Formula; Symmetry; System; Theory; Remark; Result; lab value
Ca₂Ge₇O₁₆; P4̄b2; -; HSE06; -; mean atomic volume 12 Å³ per atom; volume 11.92 Å³/atom (295 K, diffraction)
Ra₂U₂O₇; Cmcm; -; r2SCAN+U; without scattering by spins; "κL along a at 600 K (BTE, r2SCAN+U) 2.41 W/(m·K); lattice thermal conductivity along the b axis at 600 K (BTE, r2SCAN+U) 1.22 W/(m·K); κL along c at 600 K (r2SCAN+U, phonon BTE) 1.70 W/(m·K); r2SCAN+U Boltzmann-transport lattice thermal conductivity κl along the highest-κ direction at 600 K 2.41 W/(m·K); orientation-averaged κph at 600 K with all elements monoisotopic (Boltzmann transport, r2SCAN with a Hubbard U correction) 1.78 W/(m·K)"; -
Sc₂Tc₂C₃; C2/m; spin-orbit: if heavy; isotropic Eliashberg theory in r2SCAN; -; isotropic Eliashberg Tc 1.4 K; -
Rb₂PrInCl₆; P2₁/c; -; r2SCAN+rVV10; -; E_form -2.2 eV/atom; -
BiS2; C2/m; (20-3) surface; r2SCAN+rVV10; may be polar; surface energy γ 0.6 J/m2; -
Ba₃Nd₂F₁₂; P6̄; -; LDA; -; E_form -4.2 eV/atom; -
NiSnO₃; R3̄; (0001) slab; r2SCAN+U; -; IP 6.0 eV; -
SrErS₂; R3̄m; -; r²SCAN; -; E_form -2.3 eV/atom; -
Sr₁₈NiTi₈O₃₆; Fmmm; -; HSE06; -; theoretical band-gap energy 2.8 eV; -
Y₂Ru; Fm3̄m; spin-restricted; r²SCAN; -; E_form -0.2 eV/atom; -
AlVO₄; Cmcm; -; HSE06; -; theoretical band-gap energy 4.8 eV; -
T′-La₂PdO₄; -; -; r²SCAN; -; "reflectance contrast between polarisations at 633 nm 4 points; imaginary part of the interband dielectric function averaged over 800–2500 nm 0.6; ⟨σ_abs⟩/V over the 700–1350 nm band for a small sphere in H₂O 4.2 μm² per μm³; ⟨σ_abs⟩/V over the 400–700 nm band for a small sphere in H₂O 3.4 μm² per μm³"; -
KNaTa2Si4O14; Pc; -; r²SCAN; -; "density ρ 4.17 g/cm3; formation energy ΔEcp relative to the most competing phases 15 meV per atom; atomization energy per atom 6.45 eV/atom"; -
Cd₄Mn₅Te₉; I4̄m2; -; r2SCAN+rVV10; -; total magnetic moment per atom 0.0 μB per atom; -
ZnSiSb2; I-42d; temperature: 600, bands: hse06, carriers: electrons, doping: 19; perturbation theory (r2SCAN); -; high-frequency dielectric constant ε∞ used in the AMSET calculation 14.4; -
LiLaY2; R-3m; -; r²SCAN; -; total magnetic moment per atom 0.1 μB per atom; -
MgAuGa; P4/nmm; -; r2SCAN, for the best-conducting or the mean polarisation; -; ħω_p of the lowest plasmon (most conductive polarisation or polarisation average) 11.71 eV; -
CsKI2; Fd-3m; -; r2SCAN+rVV10; -; "largest longitudinal-mode acousto-optic figure of merit 34.41 10⁻¹⁵ s³/kg; Brillouin figure (n⁷p²/ρv)_max 274.9 10⁻⁹ m² s/kg; pressure dependence of the mean index of refraction d⟨n⟩/dP 38.64 10⁻³ per GPa"; -
TcI₃; Pmmn; gap: HSE06, wavelength: 589, thickness: 30; an independent-particle absorption spectrum (r2SCAN+rVV10, shifted to HSE06's gap); -; "theoretical offset of the absorption edge above Eg 0.01 eV; n(589 nm) 2.94; refractive-index anisotropy at 589 nm 0.410"; -
Ba₄Sr₄PbFe₄Sn₂O₁₆Cl₆; P4̄m2; (001) slab; r2SCAN+U; -; surface energy γ 0.1 J/m2; -
CoBe₅; F4̄3m; -; r²SCAN; -; E_form -0.1 eV/atom; -
MgIr₂O₆; P321; -; r²SCAN; -; E_form -1.3 eV/atom; -
Al₂GeSe; P4̄m2; -; HSE06 with spin-orbit coupling where it matters, averaged at 300 K, over all directions; -; average hole effective mass (HSE06) 0.44 m_0; -
ZrNH; P-62m; -; TASK; -; theoretical TASK lowest direct band gap minus fundamental band gap 0.11 eV; -
LiMgPdSn-type VMnCoAl; -; -; r²SCAN; -; E_form -0.3 eV/atom; -
La₃YGa₄O₁₂; R3c; -; r²SCAN; without LO-TO splitting; maximum zone-center phonon frequency (no LO-TO splitting) 716 cm-1; -
CoBO₃; Pbca; -; r²SCAN; -; total magnetic moment per atom 0.0 μB per atom; -
Na₂CuAsS₄; I4̄; -; r2SCAN+rVV10; -; mean atomic volume 22 Å³ per atom; -
NaLu₆Sn₂N₉; P3̄1m; carriers: electrons; HSE06 with spin-orbit coupling where it matters, at 300 K; -; n-type DOS effective mass md* at the HSE06 level 0.96 m_0; -
NF₃; R3m; -; r2SCAN+rVV10; -; mean atomic volume 14 Å³ per atom; -
ZnGa4Sb4Te; P1; (130) surface; r2SCAN+rVV10; -; surface energy γ 0.7 J/m2; -
Cu₇TlS; P4/nmm; -; r2SCAN+rVV10; -; "shear modulus G 31 GPa; tensile modulus 81 GPa"; -